Simulation summary

In experiments on K2FeGe3Se8 (P21), the volume is 28.22 Å³/atom (153 K, diffraction).
Task: estimate the PBE+U result for K2FeGe3Se8 (P2_1).
Answer: volume 31.3 Å³ per atom

Experimentally, EuF2 (Fm-3m) has a volume of 16.23 Å³/atom (diffraction).
Q: What does revPBE+D3 give for europium(II) fluoride (Fm-3m)?
A: The volume is 17.0 Å³ per atom.

Task: estimate the LAK result for CeNiC2 (cerium nickel carbide) (Amm2).
Answer: volume 13.8 Å³ per atom

Measurements on LaOCl (P4/nmm) find a volume of 19.47 Å³/atom (293 K, diffraction).
Q: What does PBE+D3 give for PbFCl-type lanthanum oxychloride?
A: The volume is 19.3 Å³ per atom.

As measured, NaI (Fm-3m) has a volume of 33.90 Å³/atom (diffraction).
Q: What does vdW-DF-cx give for B1 sodium iodide?
A: The volume is 33.8 Å³ per atom.

In experiments on CoCO3 (R-3c), the volume is 9.37 Å³/atom (diffraction).
Q: What does PBE+D3 give for cobalt carbonate (R-3c) (remark: D3 may have made this false)?
A: The volume is 9.3 Å³ per atom.

When KEuSiS4 (P21) is measured, the volume is 24.64 Å³/atom (170 K, diffraction).
Task: estimate the r2SCAN+D4 result for KEuSiS4 (P21).
Answer: volume 25.2 Å³ per atom

Q: What does vdW-DF2 give for DyCuGe (dysprosium copper germanide) (P6_3mc)?
A: The volume is 20.6 Å³ per atom.

In experiments on IrAs2 (P21/c), the volume is 17.34 Å³/atom (diffraction).
Task: estimate the PBE0 result for iridarsenite (IrAs2) (P21/c).
Answer: volume 17.4 Å³ per atom

As measured, Hf2Au (I4/mmm) has a volume of 20.19 Å³/atom (diffraction).
Q: What does revPBE give for intermetallic Hf2Au (I4/mmm)?
A: The volume is 21.0 Å³ per atom.

When EuTe (Fm-3m) is measured, the volume is 35.68 Å³/atom (diffraction).
Q: What does vdW-DF2 give for rock salt europium telluride?
A: The volume is 38.3 Å³ per atom.

Measurements on CsYCdSe3 (Cmcm) find a volume of 30.91 Å³/atom (153 K, diffraction).
Q: What does PBE give for CsYCdSe3 (cesium yttrium cadmium selenide) (Cmcm)?
A: The volume is 32.9 Å³ per atom.

Measurements on PtTe (R-3m) find a volume of 22.65 Å³/atom (diffraction).
Q: What does revPBE+D3 give for PtTe (platinum telluride) (R-3m)?
A: The volume is 21.7 Å³ per atom.

When Cs2Cd3Te4 (Ibam) is measured, the volume is 37.08 Å³/atom (diffraction).
Task: estimate the PBEsol result for Cs2Cd3Te4 (cesium cadmium telluride) (Ibam).
Answer: volume 37.3 Å³ per atom

In experiments on VN (Fm-3m), the volume is 8.77 Å³/atom (diffraction).
Q: What does SCAN give for rock salt vanadium nitride?
A: The volume is 8.9 Å³ per atom.

Experiment gives HfPt (Pm-3m) a volume of 16.85 Å³/atom (diffraction).
Task: estimate the HSE06 result for B33 HfPt (Cmcm).
Answer: volume 18.4 Å³ per atom

In the lab, BiTaO4 (Pnna) shows a volume of 13.72 Å³/atom (diffraction).
Q: What does r2SCAN0 give for orthorhombic bismuth tantalate?
A: The volume is 13.6 Å³ per atom.

Experimentally, Ni2MnIn (Fm-3m) has a volume of 13.96 Å³/atom (diffraction).
Q: What does HSE06+D3 give for intermetallic Ni2MnIn (Fm-3m) (remark: D3 may have made this false)?
A: The volume is 13.7 Å³ per atom.

In the lab, BaNd2CuO5 (P4/mbm) shows a volume of 14.52 Å³/atom (diffraction).
Q: What does HSE06 give for brown phase BaNd2CuO5?
A: The volume is 14.6 Å³ per atom.

Measurements on LaOs2 (Fd-3m) find a volume of 19.29 Å³/atom (diffraction).
Task: estimate the BLYP result for C14 LaOs2.
Answer: volume 20.4 Å³ per atom

Experimentally, CeCu2Si2 (I4/mmm) has a volume of 16.59 Å³/atom (198 K, diffraction).
Q: What does r2SCAN+rVV10 give for CeCu2Si2 (cerium copper silicide) (I4/mmm)?
A: The volume is 16.2 Å³ per atom.

Task: estimate the SCAN result for lanthanum oxysulfate (C2/c).
Answer: volume 13.6 Å³ per atom

As measured, LaGaO3 (Pnma) has a volume of 11.78 Å³/atom (diffraction).
Task: estimate the rVV10 result for orthorhombic LaGaO3 (Pnma).
Answer: volume 12.4 Å³ per atom

In experiments on Na2Zn3(SeO3)4 (C2/c), the volume is 14.16 Å³/atom (293 K, diffraction).
Task: estimate the rVV10 result for Na2Zn3(SeO3)4 (C2/c).
Answer: volume 14.5 Å³ per atom

Experimentally, AgPd(IO3)3 (P-1) has a volume of 15.61 Å³/atom (173 K, diffraction).
Q: What does r2SCAN0 give for AgPd(IO3)3 (P-1)?
A: The volume is 15.7 Å³ per atom.

In the lab, Rh2MnSn (Fm-3m) shows a volume of 15.27 Å³/atom (diffraction).
Task: estimate the r2SCAN+D3 result for full-Heusler Rh2MnSn.
Answer: volume 15.1 Å³ per atom

In experiments on TiSe2 (P-3m1), the volume is 21.80 Å³/atom (diffraction).
Q: What does vdW-DF2 give for 1T-titanium diselenide (P-3m1)?
A: The volume is 24.9 Å³ per atom.

In experiments on ZrPd3 (P63/mmc), the volume is 15.74 Å³/atom (diffraction).
Task: estimate the SCAN result for Ni3Ti-type ZrPd3.
Answer: volume 15.8 Å³ per atom

Experiment gives Tl (P63/mmc) a volume of 28.04 Å³/atom (5 K, diffraction).
Q: What does rVV10 give for Tl (P63/mmc)?
A: The volume is 31.5 Å³ per atom.

As measured, AuGa2 (Fm-3m) has a volume of 18.57 Å³/atom (diffraction).
Q: What does MS2 give for fluorite-type AuGa2?
A: The volume is 18.6 Å³ per atom.

Experimentally, TlAsS2 (P21/c) has a volume of 25.76 Å³/atom (diffraction).
Q: What does revTPSS give for lorandite (TlAsS2)?
A: The volume is 26.1 Å³ per atom.

When Mn2VGa (Fm-3m) is measured, the volume is 14.15 Å³/atom (diffraction).
Q: What does LAK give for L21 Mn2VGa?
A: The volume is 14.9 Å³ per atom.